[PBEsol] Cd4LaNaP4 [P2/m, #10]: volume = 22.3 Å³/atom
[PET-OMAD-S (machine-learned potential)] HfTi2N3 [Immm]: volume = 10.1 Å³/atom
[PET-OMat-S (machine-learned potential)] Tl3Hf4 [P6/mmm, #191]: volume = 22.8 Å³/atom
[PBEsol] Nb2O5 [Cm, #8]: volume = 12.7 Å³/atom [expt.: Nb2O5 (C2/c): volume = 11.91 Å³/atom (diffraction)]
[PBE] Si2GeC [P-4m2, #115]: volume = 15.4 Å³/atom
[MACE-MPA-0+D3(BJ) (machine-learned potential)] ordered Si0.5Ge1.5N2O [P1, #1]: volume = 13.4 Å³/atom
[PBE] NiPtZr2 [P2_1/m, #11]: volume = 18.2 Å³/atom
[PBEsol] Sn2SiGe3 [Imm2, #44]: volume = 26.1 Å³/atom
[PET-MAD-S 1.6 (machine-learned potential)] LaLuY2N3F3 [Pm]: volume = 15.5 Å³/atom
[PET-OMAD-S (machine-learned potential)] Zn3CdTe4 [P-43m]: volume = 29.5 Å³/atom
[PET-MAD-S 1.6 (machine-learned potential)] TiGeSi [P2_1/c, #14]: volume = 14.8 Å³/atom
[PBE] Ga2InN3 [Cm, #8]: volume = 13.1 Å³/atom
[r²SCAN] ordered In0.5Al0.5As0.5Sb0.5 [Pm, #6]: volume = 28.8 Å³/atom
[vdW-DF] Li3Ag2F5 [Immm]: volume = 12.8 Å³/atom
[SevenNet-0+D3(BJ) (machine-learned potential)] ordered Ga1.5Al0.5O3 [R3, #146]: volume = 9.6 Å³/atom
[PBE] CdPb3SeTe3 [Amm2, #38]: volume = 34.3 Å³/atom